Task: estimate the PET-OMat-S (machine-learned potential) result for the NiO2Sb (1 1 0) surface (#20) (8.8-Å-thick slab).
Answer: γ_surf 0.2 J/m^2

Q: What does DFT-HSE06 give for BaLi2Sb2Sr (#164)?
A: The computed bandgap is 1.2 eV.

In the lab, undoped O3W (P21/c) shows a band gap of 2.6 eV (bulk).
Q: What does DSH give for a substitutional Pd impurity at the W site in O3W (#113) (substitution level 1/8)?
A: The computed widest band gap in the vicinity of the Fermi level is 1.419 eV, the computed gap between the highest occupied and lowest unoccupied levels is 1.374 eV, the net spin magnetisation per cell is 2 μB and the maximum local spin moment is 0.886 μB.

Task: estimate the r²SCAN+rVV10 result for AsNb3P3Ta (#5) (remark: doubtful: it includes the strain energy of another functional's geometry).
Answer: heat of formation -1.0 eV/atom

Q: What does OFR2 give for a (100) film of Ag8Au3 (slab thickness ca. 9 Å, Miller indices {510} in the underlying cubic lattice, Pd substitution at the outermost Ag positions)?
A: The average DOS within approximately ±0.2 eV of the Fermi level is 0.304 states/eV per atom.

Q: What does DFT-PBEsol give for the (110) surface of FeNi2 (I4/mmm) (7.0 Å film)?
A: The average DOS within approximately ±0.2 eV of the Fermi level is 1.073 states/eV per atom, the spin polarization ratio near the Fermi energy is -66.76 % and the maximum local spin moment is 2.945 μB.

Task: estimate the DFT-r2SCAN result for the (11-20) surface of Nb2CSb (R-3m) (11.4 Å film).
Answer: γ_surf 1.9 J/m^2

Task: estimate the DFT-HSE06 result for the (100) surface of BeZn3Te4 (I-42m) (14.9 Å film).
Answer: γ_surf 0.8 J/m^2

Task: estimate the HSEsol result for the AlAu (0001) surface (#193) (7.1-Å-thick slab) (remark: doubtful: it includes the strain energy of another functional's geometry).
Answer: γ_surf 1.2 J/m^2

Task: estimate the r²SCAN+SOC result for Sc3PdGa2 (P4/mmm).
Answer: heat of formation -0.8 eV/atom

Q: What does optB88-vdW give for Nb4Ti4Zn (#139)?
A: The average DOS within approximately ±0.4 eV of the Fermi level is 1.253 states/eV per atom.

Q: What does PET-OMat-S (machine-learned potential) give for FeGaMnNi5 (#38)?
A: The transverse sound velocity vt of the polycrystalline aggregate is 2.764 km/s and the θD from the mean sound velocity is 404.4 K.

Task: estimate the DFT-r2SCAN result for a substitutional N impurity at the S site in a sheet of S2Ta (with 12.5% nitrogen) (remark: doubtful).
Answer: work function 5.1 eV

Q: What does DFT-HSE06 give for a neutral Y monovacancy (15-fold site) in AlNY3 (#63) (30-site supercell)?
A: The average DOS within approximately ±0.4 eV of the Fermi level is 0.486 states/eV per atom.

Q: What does HSEsol give for a substitutional Ga impurity at the Al site (10-fold site) in τ4-Al3FeSi2 (#60) (substitution level 1/12)?
A: The average DOS within approximately ±0.4 eV of the Fermi level is 0.214 states/eV per atom.

When Ta (Im-3m) is measured, the volume is 18.06 Å³/atom (diffraction).
Q: What does PET-OMat-S (machine-learned potential) give for Ta (Im-3m)?
A: The average volume per atom is 18 A^3/atom.

Task: estimate the LDA+SOC result for the (10-11) surface of Co3Ge2 (R-3m) (4.2 Å film).
Answer: magnetic moment 0.6 μB per atom

Task: estimate the BLYP result for a substitutional Pt impurity at the Pd site in Ba8CuPd3 (#166) (substitution level 1/6) (remark: doubtful: it includes the strain energy of another functional's geometry).
Answer: substitution energy -0.7 eV

Task: estimate the DFT-r2SCAN result for AsHSr (#11).
Answer: lattice parameter a 4.380 Å, lattice parameter b 4.777 Å and unit-cell parameter c 6.472 Å

Task: estimate the DFT-r2SCAN result for Ag2BaSb2Se6Sr (#6) (remark: doubtful).
Answer: one-third of the trace of the high-frequency dielectric tensor 9.475 and isotropically averaged refractive index n(λ → ∞) 3.078

Q: What does r²SCAN-L give for a substitutional Ta impurity at the Ti site (site 2 of 2) in O8Sr2Ti3 (#12) (substitution level 1/6) (remark: doubtful: it includes the strain energy of another functional's geometry)?
A: The substitution energy is 1.1 eV.

Task: estimate the optB88-vdW result for NbS8Sn3 (#12).
Answer: average volume per atom 23 A^3/atom

Q: What does MACE-MPA-0 (machine-learned potential) give for Ag12CuZn2 (#71)?
A: The average volume per atom is 17 A^3/atom.

Task: estimate the HSEsol result for the (110) surface of FrZnI3 (Cmc21) (14.5 Å film).
Answer: computed smallest direct gap 4.133 eV

Q: What does r²SCAN+D3(BJ)-ATM give for a neutral S antisite on the P site in a sheet of CaPS3 (40-site supercell)?
A: The net spin magnetisation per cell is 1 μB and the maximum local spin moment is 0.159 μB.

Task: estimate the SevenNet-l3i5 (machine-learned potential) result for a neutral Ni antisite on the Ag site (site 7 of 8) in Ag8In5Ni (#6) (28-atom supercell, referenced to the pure elements).
Answer: formation energy E_f 0.1 eV

Q: What does DFT-HSE06 give for a neutral Ag monovacancy (next to 6 Ag and 6 Al) in Ag5Al7 (#10) (24-site supercell)?
A: The average DOS within approximately ±0.4 eV of the Fermi level is 0.312 states/eV per atom.

Q: What does DFT-r2SCAN give for the (11-20) surface of ZnInF6 (R-3) (13.2 Å film)?
A: The γ_surf is 0.6 J/m^2.

Task: estimate the DFT-r2SCAN result for CaCdO5Sr3 (#8) (remark: doubtful).
Answer: directionally averaged hole effective mass (harmonic mean) 1.322 m₀

Q: What does DFT (LDA) give for As2Mo (#12)?
A: The average DOS within approximately ±0.4 eV of the Fermi level is 0.413 states/eV per atom.

Q: What does PBEsol+DMFT give for Hf2N4TiZr (#166)?
A: The largest lasting magnetic moment of any d shell in the paramagnetic regime is 0.115 μB, the max. d-shell μ_inst is 1.440 μB and the quasiparticle mass enhancement factor m*/mb is 1.099.

Task: estimate the DFT-r2SCAN result for Se substituting for P in Sc6P2Te3S (P-1) (1 in 6).
Answer: lattice parameter a 3.903 Å, lattice parameter b 8.007 Å, unit-cell parameter c 8.909 Å, ⟨d⟩ from the doped site to its 6 NNs 2.740 Å and atomic volume change ΔΩ/Ω0 0.513 %